{"formula": "rhombohedral magnesium polonide", "sg": "R-3m, no. 166", "xc": "DFT (r2SCAN)", "calculated electronic band gap [eV]": 1.01}
{"formula": "triclinic CdZnSi2As2P2", "sg": "P1, no. 1", "xc": "DFT (r2SCAN)", "calculated electronic band gap [eV]": 1.56}
{"formula": "orthorhombic beryllium diphosphide", "sg": "Pna21, no. 33", "xc": "hybrid DFT (HSE06)", "calculated electronic band gap [eV]": 2.04}
{"formula": "tetragonal NbBi", "sg": "P4/nmm, no. 129", "xc": "DFT (r2SCAN)", "calculated electronic band gap [eV]": 0.00}
{"formula": "orthorhombic strontium hafnate", "sg": "Pnma, no. 62", "xc": "DD-r²SCANH with spin-orbit coupling", "calculated electronic band gap [eV]": 6.85, "measured": "SrHfO3 (Pnma): band gap = 6.1 eV (film, spectroscopic ellipsometry)"}
{"formula": "monoclinic Mn2FeC", "sg": "P21/c, no. 14", "xc": "DFT (r2SCAN)", "calculated electronic band gap [eV]": 0.00}
{"formula": "rhombohedral HfTa2N2", "sg": "R-3m, no. 166", "xc": "DFT (r2SCAN)", "calculated electronic band gap [eV]": 0.00}
{"formula": "rhombohedral lead hafnate", "sg": "R3c, no. 161", "xc": "r²SCAN+rVV10", "calculated electronic band gap [eV]": 3.39, "measured": "PbHfO3 (perovskite, Pbam): band gap = 3.4 eV (optical measurement)"}
{"formula": "K3GaO3", "sg": "P63/m", "xc": "hybrid DFT (HSE06)", "calculated electronic band gap [eV]": 3.67}
{"formula": "Cs3TlI4", "sg": "Im-3m", "xc": "hybrid DFT (HSE06)", "calculated electronic band gap [eV]": 3.61}
{"formula": "orthorhombic In4Te2S", "sg": "Pnnm, no. 58", "xc": "hybrid DFT (HSE06)", "calculated electronic band gap [eV]": 0.45}
{"formula": "rhombohedral K4Zn7Sn6Sb10", "sg": "R3m, no. 160", "xc": "hybrid DFT (HSE06)", "calculated electronic band gap [eV]": 0.50}